First-principles data

SnGe₂SeTe₂ (space group Cm); PBE; heat of formation -0.18 eV per atom
calcite-type ScBO₃; r2SCAN+rVV10; heat of formation -3.33 eV per atom
ordered Sn₂Ge₀.₅Si₀.₅O₄ (space group P3m1); PBE (remark: doubtful: it includes the strain energy of another functional's geometry); heat of formation -1.36 eV per atom
TiSiC₂ (space group P3m1), P3m1-type order, 12% pairs of dissimilar atoms; r2SCAN (remark: doubtful: it includes the strain energy of another functional's geometry); heat of formation -0.31 eV per atom
LaNi5In (space group P63/mmc); PBE; heat of formation -0.29 eV per atom
Ru₂MoSi₆ (space group Immm); PBEsol (remark: doubtful: it includes the strain energy of another functional's geometry); heat of formation -0.44 eV per atom
PdPtSi (space group P-62m); r2SCAN; heat of formation -0.74 eV per atom
MgB₂HfO₆ (space group R-3); LDA; heat of formation -3.16 eV per atom
CoPd₂NiGe₄ (space group Pm); r2SCAN+rVV10 (remark: doubtful: it includes the strain energy of another functional's geometry); heat of formation -0.29 eV per atom
ordered SnS₀.₁₂₅Se₀.₈₇₅ (space group Pm); rev-vdW-DF2; heat of formation -0.49 eV per atom
ordered Sc₀.₇₅In₀.₂₅N (space group C2/m), C2/m-type order, 38% pairs of dissimilar atoms; PBEsol; heat of formation -1.73 eV per atom
MnCo₇ (space group P4/mmm); PBEsol; heat of formation 0.10 eV per atom
Co₂Si (space group P6₃/mmc); PBEsol; heat of formation -0.46 eV per atom; vs measured: Co2Si (Pnma): formation enthalpy -123 kJ/mol (powder, 298 K, Knudsen effusion mass spectrometry)
θ-TaN (space group P-6m2); PBE; heat of formation -1.16 eV per atom; vs measured: TaN (hexagonal): formation enthalpy -251 kJ/mol, or -1.3 eV/atom (298 K)
GaN (space group P6₃/mmc); PW91 (remark: doubtful: it includes the strain energy of another functional's geometry); heat of formation 0.05 eV per atom; vs measured: GaN (P63mc): formation enthalpy -160 kJ/mol (298 K, thermochemical tables)
PdNiSi₂ (space group Pmn2₁); LAK (remark: doubtful: it includes the strain energy of another functional's geometry); heat of formation -0.26 eV per atom
InGaNSb (space group R3m); revPBE+D3 (remark: doubtful: it includes the strain energy of another functional's geometry); heat of formation 0.15 eV per atom
BiGaAl₂Sb₄ (space group P-4m2); r2SCAN; heat of formation -0.07 eV per atom
Sc2ZrAs2S2 (space group Pmmm); PBE (remark: doubtful: it includes the strain energy of another functional's geometry); heat of formation -1.33 eV per atom
Sc₄In₃N₇ (space group R-3m), R-3m-type order, 43% pairs of dissimilar atoms; PBEsol; heat of formation -1.30 eV per atom
CdSbTe₃ (space group C2/m); revPBE+D3(BJ) (remark: doubtful: it includes the strain energy of another functional's geometry); heat of formation 0.03 eV per atom
TaReS₂Se₂ (space group P3m1); PBE+D3(BJ); heat of formation -0.65 eV per atom
Ga₃AlPBi₃ (space group Cm); PET-OMAD-S (machine-learned potential); heat of formation 0.00 eV per atom
ordered Sn₀.₅Si₀.₅O₂ (space group R-3m); r2SCAN; heat of formation -2.18 eV per atom